With LAK, we obtain for ZrVW2 (space group P4/mmm) a volume per atom of 17.2 Å³/atom.

With PBEsol, we obtain for indium oxyfluoride (space group P21/c) a volume per atom of 12.7 Å³/atom. Experiment gives InOF (Fddd) a volume of 12.48 Å³/atom (diffraction).

Calculations on TiNb3C2N2 (space group P4/mmm) with r2SCAN yield a volume per atom of 10.7 Å³/atom.

With r2SCAN, we obtain for Ba2CaSiO (space group C2/m) a volume per atom of 27.7 Å³/atom.

With r2SCAN, we obtain for PtPd2 (space group I4/mmm) a volume per atom of 15.1 Å³/atom.

With PBEsol, we obtain for MgCd3SeTe3 (space group Amm2) a volume per atom of 32.3 Å³/atom.

With PET-OMAD-S (machine-learned potential), we obtain for tungsten digermanide (space group I4/mmm) a volume per atom of 14.9 Å³/atom.

Calculations on LiScAuAl (space group F-43m) with AM05 yield a volume per atom of 16.2 Å³/atom.

With SevenNet-l3i5 (machine-learned potential), we obtain for Hf3TiRu2Pt2Sb4 (space group C2) a volume per atom of 21.0 Å³/atom.

With r2SCAN+D3(BJ), we obtain for Mo3SnS7Te (space group P3m1) a volume per atom of 19.8 Å³/atom.

Calculations on YPtAuAg (space group I-4m2) (-0.5% axial strain in the [001] direction) with r2SCAN+rVV10 yield a volume per atom of 18.4 Å³/atom.

Calculations on Cs2SiS3 (space group C2/m) (-0.75% axial strain in the [010] direction) with r2SCAN yield a volume per atom of 33.6 Å³/atom.

Calculations on Cs3PS3 (space group R3m) (-1.5% axial strain in the [1-100] direction) with r2SCAN yield a volume per atom of 34.1 Å³/atom.

Calculations on germanium carbide (space group R-3m) with PET-OMat-S (machine-learned potential) yield a volume per atom of 12.6 Å³/atom.

With SCAN, we obtain for A15 Zr3Au (space group Pm-3n) a volume per atom of 20.6 Å³/atom. In experiments on it, the volume is 20.64 Å³/atom (diffraction).

Calculations on BeAu2GeO4 (space group I-4) with vdW-DF3-opt2 yield a volume per atom of 12.1 Å³/atom.